Computed values

When rhombohedral CdZnTe2 (R3m, No. 160) is calculated with HSE06@PBE, the calculated direct band gap is 1.338 eV.

When hexagonal Cr2CN (P-6m2, No. 187) is calculated with PET-OMat-S (machine-learned potential), the volume is 8.2 Å³/atom.

When Ga2AlSbAs2 (Cm) is calculated with PBEsol, the volume is 24.8 Å³/atom.

We ran PBE+D3(BJ) on Sb2STe2 (R3m) (+0.5% biaxial strain in the (0001) plane) and found that its strain energy is 0.342 meV per atom and its mean in-plane stress (negative in compression) is 0.397 GPa.

When rhombohedral CaCl2 (R-3m, No. 166) (on the lattice of CdCl2) is calculated with r²SCAN+D3(BJ)-ATM, the frequency of the lowest Γ-point optical mode (negative values denote imaginary frequencies) is 176.4 cm⁻¹, the ⟨ε∞⟩ is 2.825, the static refractive index n(0) averaged over directions is 1.681 and the birefringence Δn (ne − no) is -0.048. Measurements on unstrained CaCl2 (phase not stated) find a refractive index of 1.52 (orthorhombic).

We ran PBE on orthorhombic Fe2CoPd (Cmmm, No. 65) and found that its magnetic moment is 1.86 μ_B/atom.

When monoclinic Na6BiSbO8 (P2, No. 3) (-4.5% biaxial strain in the (100) plane, other dimensions held) is calculated with PBEsol, the calculated direct band gap is 1.555 eV.

We ran HSEsol on tetragonal Cd3Zn2O5 (I4/mmm, No. 139) (on the lattice of Mg3Zn2O5) and found that its calculated direct band gap is 3.638 eV. In experiments on Cd0.6Zn0.4O (alloy, Fm-3m), the smallest direct gap is 2.7 eV (film).

We ran PBE on chalcopyrite CuGaSe2 (I-42d) and found that its volume is 22.7 Å³/atom. Experimentally, it has a volume of 21.76 Å³/atom (293 K, diffraction).

When orthorhombic MgSiN2 (Pna21, No. 33) is calculated with LDA, the electron band mass is 0.38 m₀.

When W3MoO12 (I4mm) (at 3 GPa) is calculated with PBEsol, the volume is 13.7 Å³/atom.

When tetragonal Ba2ZrPbO6 (P4/mmm, No. 123) (+1.5% uniaxial strain along [001]) is calculated with PBEsol, the electron band mass is 0.19 m₀.